BaSrZr₂O₆ (space group Pmm2) by rigid-ion Morse (force field) (remark: doubtful) → mean atomic volume 15 Å³/atom
rock-salt SnTe (space group Fm-3m) by PET-OMat-S (machine-learned potential) → mean atomic volume 33 Å³/atom [measured: volume 31.55 Å³/atom (diffraction)]
copper tantalum selenide (space group P-43m) by DFT-PBE → mean atomic volume 24 Å³/atom
Zn2TeSe (space group P-4m2), -0.5% biaxial strain in the (100) plane by Stillinger-Weber (force field) → mean atomic volume 25 Å³/atom
InAlPAs (space group Pmm2) by DFT-PBE → mean atomic volume 25 Å³/atom
K₂WTlF₆ (space group Fm-3m) by PET-MAD-S 1.6 (machine-learned potential) → mean atomic volume 20 Å³/atom
IrPtO₄ (space group Cmmm), [100] axis strained uniaxially by -2% by MACE-MPA-0 (machine-learned potential) → mean atomic volume 11 Å³/atom
MgGeO3 (space group R32), at 2 GPa by SevenNet-0+D3(BJ) (machine-learned potential) → mean atomic volume 10 Å³/atom [measured: MgGeO3 (C2/c) at ambient pressure: volume 10.88 Å³/atom (293 K, diffraction)]
NbMoCN (space group P3m1), 25% unlike-species pairs, P3m1 ordering by DFT-PBE → mean atomic volume 11 Å³/atom
LaPt₃B (space group P6/mmm), (0001) biaxial strain, ε = +1.6% by DFT-r2SCAN → mean atomic volume 18 Å³/atom
CuSnO2 (space group P4/nmm) by DFT (LDA) → mean atomic volume 13 Å³/atom
W₄S₃Se₅ (space group Cm), [010] axis strained uniaxially by -3% by PBE+D3(BJ) → mean atomic volume 19 Å³/atom
TiMoC (space group P3m1) by DFT-PBEsol → mean atomic volume 12 Å³/atom
Si₃C₅ (space group P-43m), (001) biaxial strain, ε = -2.25% by DFT-PBE → mean atomic volume 9 Å³/atom
Ni₉Sn₂Sb (space group I4/mmm) by DFT-r2SCAN → mean atomic volume 13 Å³/atom
MnNi₃O₄ (space group P2/m), (001) biaxial strain, ε = -1% by DFT-PBEsol → mean atomic volume 9 Å³/atom